DFT results

| Compound | Space group | Case | measured | Functional | Result |
|---|---|---|---|---|---|
| wurtzite beryllium telluride | - | ISPIN = 1 | BeTe (F-43m): cohesive energy = 661 kJ/mol, or 3.43 eV per atom (heats of formation); BeTe (zincblende, F-43m): density = 5.09 g/cm³ (calculated (X-ray) density) | r2SCAN+rVV10 | density ρ 5.03 g/cm^3; E_coh 3.64 eV atom⁻¹ |
| D022 tantalum trialuminide | #139 | - | volume = 15.75 Å³/atom (293 K, diffraction) | DFT (r2SCAN) | volume 15.6 Å3/atom |
| scandium tungsten silicide (Sc2W3Si4) | #62 | (010) surface plane | - | DFT (r2SCAN) | energy of oxygen adsorption with the regularized-restored SCAN (r²SCAN) functional -2.20 eV; energy of carbon adsorption with the regularized-restored SCAN (r²SCAN) functional 1.89 eV; E_ads(C) − E_ads(O) (r2SCAN) 4.08 eV |
| tantalum nickel selenide (Ta2Ni3Se8) | #55 | - | - | hybrid DFT (HSE06) | calculated VBM–CBM gap 0.75 eV |
| Sr2Pd12Ga7 | P-6 | neutral Ga vacancy | - | DFT (r2SCAN) | change in net magnetic moment per vacancy 0.00 μB |
| LiLa3Ga10 | Pmmm | - | - | r2SCAN+rVV10 | shear modulus of elasticity 47 GPa; Young's modulus of elasticity 116 GPa |
| Zr3ZnN | Cmcm | - | - | DFT (LDA) | calculated VBM–CBM gap 0.00 eV |
| silver mercury indium selenide (AgHg2InSe4) | #8 | - | - | hybrid DFT (HSE06) | calculated lowest direct bandgap 0.23 eV |